First-principles data

At the r2SCAN level, Ag substituting for Mg in wolframite-type MgWO4 in P2/c (1 in 4) shows a calculated largest eigenvalue gap in the neighborhood of the Fermi level of 2.082 eV and a calculated E_gap (HOMO-LUMO) of 0.000 eV. As measured, MgWO4 (P2/c) has an optical gap of 4.17 eV (at an unstated temperature, by ultraviolet–visible spectroscopy, on a sample made by solid-state reaction).
According to SevenNet-l3i5 (machine-learned potential), a neutral O vacancy in Rb7Au5O2 in Immm (28-atom cell, from the pure elements) (remark: doubtful: a label or description may not fit the structure that was computed) has a ΔE_f of 2.9 eV.
According to mTASK, the (11-20) surface of In2Al2NP3 in P3m1 (3.8 Å film) has an ionization potential (IP) of 5.7 eV.
At the r2SCAN level, the cubic K2MnH6(110) surface in Fm-3m, #225 (5.7 Å film) shows a maximum site-projected spin moment of 2.557 μB.
According to PBEsol, orthorhombic barium manganese fluoride (BaMnF4) in Cmc21, #36 (remark: not the ground state) has a magnetic moment per atom of 0.8 Bohr magnetons per atom.
According to r2SCAN+rVV10, a neutral Pd vacancy (site 3 of 5) in MnPd14Cu in P4/mmm (32-atom cell) has a DOS within ~0.4 eV of E_F of 1.151 states/eV per atom, a spin polarization near the Fermi level of -17.41 %, a total magnetic moment per cell of 16.55 μB and a maximum site-projected spin moment of 4.252 μB.
According to r2SCAN+SOC, molybdenum replacing niobium (Mo_Nb) in orthorhombic Nb2Pd in Fmmm, #69 (1 in 18) (remark: doubtful: it includes the strain energy of another functional's geometry) has an energy of substitution of 0.2 eV.
According to HISS, a neutral vacancy on the sulfur sublattice (V_S) in a sheet of Ga2TeS (48-atom cell) has a calculated largest eigenvalue gap in the neighborhood of the Fermi level of 1.371 eV and a calculated E_gap (HOMO-LUMO) of 1.371 eV.
At the PBEsol+DMFT level, tetragonal Fe9Co2Pt in P4/mmm, #123 shows a maximum long-time d-shell magnetic moment in the paramagnetic phase of 2.300 μB and a highest instantaneous on-site magnetic moment of the d electrons of 2.617 μB.
At the PBEsol level, Sn4SeS4 in I4/m shows a DOS within ~0.4 eV of E_F of 0.397 states/eV per atom and an excess enthalpy over a mechanical mixture of I4/m Sn4S5 and I4/m Sn4Se5 of -0.620 meV/atom.
At the HSE06 level, the trirutile-type nickel tantalate(001) surface (18.0 Å film) shows an average nearest-neighbor distance of 1.930 angstrom, a film thickness measured between the outermost atomic centers of 17.50 angstrom and a minimum interatomic distance of 1.853 angstrom.
At the r2SCAN level, Lu6Al2N in Fm-3m shows an E_f of -0.6 eV per atom.
At the MACE-MPA-0 (machine-learned potential) level, a neutral vacancy on the rhodium sublattice (V_Rh) (11-fold site) in hexagonal SrRh6GeAs3 in P-6m2, #187 (33-atom cell, from the pure elements) shows a ΔE_f of 1.4 eV.
At the LDA level, cadmium replacing silver (Cd_Ag) in tetragonal NbPd9Ag2 in P4/mmm, #123 (1 in 4) (remark: doubtful: it includes the strain energy of another functional's geometry) shows an energy of substitution of -0.9 eV.
At the HSE06 level, the L12 MnPt3(311) surface in Pm-3m, #221 (4.7 Å film) (remark: doubtful: it includes the strain energy of another functional's geometry) shows a surface formation energy of 2.1 J/m^2.
According to HSE06, Ir substituting for Rh in MnRhSi in Pnma (1 in 8) has an energy of substitution of 0.2 eV.
At the HSE06 level, a neutral Lu-on-Y antisite (site 1 of 2) in LaY2Lu3O9 in Cm (30-atom cell, from the pure elements) (remark: doubtful: it includes the strain energy of another functional's geometry) shows a ΔE_f of 0.2 eV.
At the r2SCAN level, a nanosheet of monoclinic Bi3SbGa2Te9 in Cm, #8 (1 layer) (remark: doubtful) shows an ionization potential (IP) of 5.1 eV.
According to r2SCAN+rVV10, a neutral vacancy on the niobium sublattice (V_Nb) (8-fold site) in tetragonal Nb8Pd in I4/mmm, #139 (27-atom cell, Pd-rich) has a ΔE_f of 2.9 eV.
At the HSE06 level, the rhombohedral Mg4Ag3Ge(11-20) surface in R-3m, #166 (4.7 Å film) (remark: doubtful: it includes the strain energy of another functional's geometry) shows a surface formation energy of 0.7 J/m^2.
According to rVV10, vanadium replacing sulfur in monoclinic sulfur trioxide (SO3) in P21/c, #14 (1 in 8) has a calculated largest eigenvalue gap in the neighborhood of the Fermi level of 2.795 eV and a calculated E_gap (HOMO-LUMO) of 0.238 eV.
According to r2SCAN, the monoclinic PdAuBi4(010) surface in P21/c, #14 (13.6 Å film) has an average nearest-neighbor distance of 2.758 angstrom, a film thickness measured between the outermost atomic centers of 11.70 angstrom and a minimum interatomic distance of 2.721 angstrom.
According to PBEsol, a neutral Sb vacancy in Ti10Al3Sb3 in P-62m (32-atom cell) has a DOS within ~0.4 eV of E_F of 1.018 states/eV per atom.
According to HISS, the tetragonal Cs2MoOBr5(100) surface in I4mm, #107 (15.0 Å film) has a magnetic moment per atom of 0.1 Bohr magnetons per atom.